Computed values

When the (001) surface of PdBiTe (P213) (6.6 Å film) is calculated with r2SCAN+SOC, the computed smallest direct gap is 0.387 eV.

When BeCd3S2Te2 (R3m) is calculated with r2SCAN+D4, the computed smallest direct gap is 0.581 eV.

When the (11-20) facet of Cd4MgS5 (R3m, #160) (thickness t = 8.2 Å) is calculated with LDA, the computed smallest direct gap is 1.948 eV.

When the (11-20) facet of Bi2K3Na3 (P3m1, #156) (thickness t = 11.3 Å) is calculated with HSE06, the computed smallest direct gap is 0.593 eV.

We ran v2-sregTM on a two-dimensional crystal of AsP (P3m1, #156) (2 layers thick) and found that its computed smallest direct gap is 1.710 eV. In experiments on bulk P0.5As0.5 (alloy, Cmce), the band gap is 0.26 eV (absorption edge from polarised infrared reflection).

When the (11-20) surface of InAlSe2 (R3m) (9.3 Å film) is calculated with HSE06, the computed smallest direct gap is 1.216 eV.

When AgSbS2 (Pnma) is calculated with HSE06, the computed smallest direct gap is 1.968 eV. Experimentally, AgSbS2 (miargyrite, monoclinic, Cc) has a band gap of 1.72 eV (powder, diffuse reflectance spectroscopy).

We ran HISS on the (110) facet of half-Heusler GaLiSi (thickness t = 22.6 Å) and found that its computed smallest direct gap is 0.554 eV.

When BaFLaS2 (P4/nmm, #129) is calculated with r2SCAN, the computed smallest direct gap is 0.865 eV.

When a two-dimensional crystal of MoSeTe (Imm2, #44) (layer count 1) is calculated with HSE06, the computed smallest direct gap is 1.617 eV.

We ran HSE06 on GeMg2N4Si (Pmn21, #31) and found that its computed smallest direct gap is 3.998 eV.

We ran PBEsol on the (100) facet of AgAsO4Zn (I-4, #82) (thickness t = 12.4 Å) and found that its computed smallest direct gap is 1.041 eV.

We ran HISS+SOC on the (11-20) facet of Mg2Se2Te3Zn3 (R3m, #160) (thickness t = 8.5 Å) and found that its computed smallest direct gap is 2.875 eV.

We ran HISS on a (100) surface slab of Hf2Mg3N6Ti (ca. 13 Å thick, in the ordered crystal's own setting) and found that its computed smallest direct gap is 2.532 eV.

We ran HSE06 on AlF6Ir (R-3, #148) and found that its computed smallest direct gap is 4.460 eV.

We ran HSE06 on the (010) surface of Sc2InAl2N5 (Imm2) (4.4 Å film) and found that its computed smallest direct gap is 2.686 eV.

When a (110) surface slab of In2PSb (thickness ≈ 9 Å, As substituted for the outermost P) is calculated with HISS, the computed smallest direct gap is 1.845 eV.

When the (11-20) facet of Cd2S3TeZn2 (R3m, #160) (thickness t = 8.1 Å) is calculated with N12-SX, the computed smallest direct gap is 2.528 eV.

We ran TPSS on the (110) facet of AuCsSeTe2 (C2/c, #15) (thickness t = 11.6 Å) and found that its computed smallest direct gap is 0.725 eV.

We ran HSE06 on the (001) facet of NaCl-type BrK (thickness t = 13.1 Å) and found that its computed smallest direct gap is 5.497 eV. Experimentally, bulk BrK (Fm-3m) has a band gap of 7.3 eV (threshold of recombination-luminescence excitation).

We ran HISS on HgZnSeTe (P3m1) and found that its computed smallest direct gap is 0.419 eV.

When the (110) surface of CsRbTe3 (Cmc21) (13.7 Å film) is calculated with HSE12, the computed smallest direct gap is 1.825 eV.

When the (010) surface of FrNa2Bi (Pmmn) (7.6 Å film) is calculated with HSE06, the computed smallest direct gap is 0.537 eV.

We ran HSE06 on the (111) surface of Ra2Sn (Fm-3m) (4.9 Å film) and found that its computed smallest direct gap is 0.849 eV.